A (01-15) slab of rhombohedral (SF3)(BF4) (trifluorosulfonium tetrafluoroborate) (space group R3m) was studied in r2SCAN+rVV10, where its surface energy σ equals 0.16 J/m².
Within DFT (r2SCAN), cubic VRuIr6 (space group P4_332) is found to have an imaginary part of the interband dielectric function averaged over 800–2500 nm of 100.4, a volume-normalized absorption cross-section of a small spherical particle in water, averaged over λ = 700–1350 nm of 2.1 μm² per μm³ and a volume-normalized absorption cross-section of a small spherical particle in water, averaged over λ = 400–700 nm of 6.9 μm² per μm³.
Within DFT (r2SCAN), Pb2LaAl3O8 (space group Pn-3m) is found to have a theoretical density of 5.73 g cm⁻³, an E_compound − E_competing phases of 13 meV/atom and an E_coh per atom of 5.89 eV/atom.
Within DFT (r2SCAN), monoclinic Ag2MnO3 (space group C2/m) is found to have a maximum on-site magnetic moment of 2.55 μB, a net magnetization of 0.00 T and an energetic preference for ferromagnetism over the lowest-lying alternative ordering of -23 meV per magnetic atom.
cubic Ba2HgGe (space group Fm-3m) was studied in DFT (r2SCAN), where its mean atomic volume equals 34.3 Å^3/atom.
Within DFT (r2SCAN), cubic Au2S (gold(I) sulfide) (space group Pn-3m) is found to have a theoretical bandgap of 2.43 eV.
monoclinic YAgO2 (space group P2/c) was studied in hybrid DFT (HSE06), where its theoretical minimum direct band gap equals 3.06 eV, its theoretical density equals 5.98 g cm⁻³ and its E_compound − E_competing phases equals 60 meV/atom.
tetragonal BeZn2GeP2Se2 (space group P-4m2) (temperature: 300) was studied in hybrid DFT (HSE06), where its κL along the highest-κL direction (BTE, HSE06, 300 K) equals 32.10 W/mK, its isotropic average of κl at 300 K in the absence of isotopic disorder (HSE06 Boltzmann transport calculation) equals 30.75 W/mK, its τ_4ph⁻¹/τ_tot⁻¹ for heat-carrying phonons at T = 300 K (HSE06, Boltzmann equation) equals 8.3 %, its Λ50 at 300 K (phonon BTE, HSE06) equals 255.3 nm, its lattice thermal conductivity along the a axis at 300 K from the Boltzmann transport equation with HSE06 equals 32.10 W/mK and its BTE-calculated LTC along the b axis at 300 K using HSE06 equals 32.10 W/mK.
tetragonal CdSiP2 (cadmium silicon phosphide) (space group I-42d) was studied in DFT (r2SCAN), where its bulk modulus B equals 83 GPa. When it is measured, the bulk modulus is 97 GPa (chalcopyrite).
Within the Bethe-Salpeter equation (on r2SCAN's bands), KIn4(PF6)4Br (space group I4) (gap: G0W0) is found to have a BSE-calculated electron–hole binding energy of the lowest-lying spin-singlet exciton of 1.576 eV, a first bright exciton energy above S1 of 0.000 meV, an energy spacing from the lowest singlet exciton (S1) to the first nondark one of 0.000 meV, a total oscillator strength per unit volume of the lowest-energy bright exciton of 2.71 per nm³, a first bright exciton's oscillator strength in its most strongly absorbed polarisation of 8.1 per nm³ and a singlet–triplet exchange splitting of the lowest exciton of 1220.6 meV.
Within DFT (r2SCAN), BaPbNbVO6 (space group F-43m) is found to have a mean atomic volume of 13.0 Å^3/atom.
tetragonal RuBe3 (space group I4/mmm) (gap: HSE06, wavelength: 193, period: 100, width: 30, height: 150) was studied in r2SCAN, with independent particles, where its thin-film refractive index (n) at λ = 193 nm equals 2.13 and its film k at 193 nm equals 2.25.
tetragonal CdIn2SnP4 (space group I-42m) was studied in DFT (r2SCAN), where its mean atomic volume equals 25.6 Å^3/atom.
orthorhombic CsAgSiTe3 (space group P222_1) was studied in DFT (r2SCAN), where its bulk modulus B equals 26 GPa.
Within DFT (r2SCAN), r-boron nitride (space group R3m) is found to have a mean atomic volume of 9.3 Å^3/atom. When BN (F-43m) is measured, the volume is 5.91 Å³/atom (diffraction).
triclinic Rb9In4As7 (space group P-1) was studied in DFT (r2SCAN), where its bulk modulus B equals 18 GPa.